DFT results

SnGe2O6 (space group C2) was studied in rSCAN, where its theoretical lowest direct bandgap equals 3.360 eV.
KYHf2O6 (space group P4/mmm) was studied in TPSS, where its hole effective mass (harmonic mean over directions) equals 1.554 m₀.
rock-salt PbTe (space group Fm-3m) was studied in rev-vdW-DF2, where its average volume per atom equals 35 Å^3/atom. Experimentally, PbTe (Fm-3m) has a volume of 33.73 Å³/atom (diffraction).
CaCuP (space group P63/mmc) (+1.5% biaxial strain in the (0001) plane) was studied in PBE, where its theoretical energy gap equals 0.0 eV. When CaCuP (hexagonal, planar Cu-P sheets, P63/mmc) is measured, the optical gap is 2.5 eV (film, optical transmission and reflection).
Within PBEsol, ZrTa3Si4 (space group Pm) is found to have a density of states within about 0.2 eV of the Fermi energy of 0.491 states/eV per atom.
Within LDA, GeSi2O6 (space group C2) is found to have an average volume per atom of 12 Å^3/atom.
Within PBE, a sheet of Mo3S5Te is found to have a theoretical energy gap of 0.6 eV.
cubic ThO2 (+1% (001) biaxial strain) was studied in PBEsol+D3(BJ)-ATM (remark: doubtful), where its me* equals 1.43 m₀.
LiSr3SbO6 (space group R-3c) was studied in SevenNet-l3i5 (machine-learned potential), where its average volume per atom equals 15 Å^3/atom.
ordered SnS1.75Se0.25 (space group P3m1) (+1.2% (0001) biaxial strain) was studied in PBE+D3(BJ), where its theoretical lowest direct bandgap equals 1.142 eV.
hexagonal MgB2 (at a pressure of 9 GPa) was studied in r2SCAN, where its theoretical energy gap equals 0.0 eV. Measurements on MgB2 (P6/mmm) at ambient pressure find a band gap of 0 eV (a metal, no gap).
ordered Na0.5Li0.5Ta0.5Nb0.5Se3 (space group R3) was studied in PBEsol, where its me* equals 0.43 m₀.
Si2CO6 (space group C2) (-2.4% uniaxial strain along [010]) was studied in LDA, where its me* equals 0.54 m₀.
Within PBEsol, zinc-blende TaC is found to have a ρ_calc of 11.62 g/cm³, a mean nearest-neighbour distance of 2.076 Å, a cell parameter a of 4.795 Å and an average Ta-site bond length (4 nearest neighbors) of 2.076 Å. Experimentally, TaC (cubic, Fm-3m) has a density of 14.5 g/cm³ (293 K).
Within r2SCAN, TiWGe (space group P-62m) (at a pressure of 6 GPa) is found to have a relative volume variation of -2.871 %.
IrTe2 (space group P-3m1) was studied in PBE, where its average volume per atom equals 25 Å^3/atom. As measured, IrTe2 (C2) has a volume of 23.77 Å³/atom (100 K, diffraction).
Within PBEsol, Ba3Au2 (space group R-3) (at 2 GPa) is found to have a density of states within about 0.4 eV of the Fermi energy of 0.834 states/eV per atom.
Within rev-vdW-DF2, WSnSe4 (space group Pmn21) is found to have a formation energy per atom of -0.3 eV/atom.
Within EAM (force field), CoPd2Au2Cu (space group Pm) is found to have a G_Hill of 43.59 GPa, an E_Hill of 120.5 GPa, a polycrystalline Poisson's ratio ν (Hill average) of 0.382, a polycrystalline longitudinal elastic wave velocity vl of 4.065 km s⁻¹, a vt (polycrystal) of 1.774 km s⁻¹ and a Debye temperature derived from elastic moduli of 244.2 K.
Hf3NbO8 (space group Amm2) was studied in PBEsol, where its average volume per atom equals 11 Å^3/atom.
Rb4CuPBr3 (space group P-6m2) was studied in RPBE, where its density of states within about 0.2 eV of the Fermi energy equals 0.256 states/eV per atom and its highest spin magnetic moment among all atomic sites equals 0.000 μB.
Within LDA, Ni2NBr (space group P-4m2) is found to have a density of states within about 0.2 eV of the Fermi energy of 0.722 states/eV per atom and an average Fermi velocity of 2.294 10⁵ m/s.
Within MACE-MPA-0 (machine-learned potential), LuVIn (space group Fmm2) (-0.75% (010) biaxial strain) is found to have a strain energy per atom of 0.917 meV per atom and an average in-plane stress (tensile positive) of -0.917 GPa.
Within PBE, ordered Hf0.5Zr0.5GeO4 (space group P2) (+0.5% (100) biaxial strain) is found to have a theoretical energy gap of 3.0 eV.
Within PBE+D3(BJ), Sb2Te3 (space group Immm) (at 2 GPa) is found to have an average volume per atom of 30 Å^3/atom. Measurements on Sb2Te3 (R-3m) at ambient pressure find a volume of 31.97 Å³/atom (302 K, diffraction).
Cd3Se2Te (space group P63mc) was studied in Stillinger-Weber (force field), where its average volume per atom equals 30 Å^3/atom.
ordered Zr0.25Ti0.75S2 (space group P-4m2) was studied in r2SCAN, where its theoretical energy gap equals 0.0 eV.
Ni3P (space group Pm-3m) was studied in MS2, where its average volume per atom equals 10 Å^3/atom. As measured, Ni3P (I-4) has a volume of 10.98 Å³/atom (diffraction).
Within LDA, InScN2 (space group P3m1) is found to have a me* of 0.21 m₀.
YGa3N4 (space group P-6m2) was studied in MACE-MPA-0 (machine-learned potential), where its average volume per atom equals 13 Å^3/atom.
tetragonal rutile SnO2 was studied in LDA (remark: without LO-TO splitting), where its highest optical phonon frequency at Γ equals 757 cm^-1. In the lab, it shows a highest zone-centre phonon of 782 cm⁻¹ (rutile, single crystal, B2g).
Within PBEsol, ThCu2Sn2 (space group P4/nmm) (-2% biaxial strain in the (001) plane) is found to have a theoretical energy gap of 0.0 eV.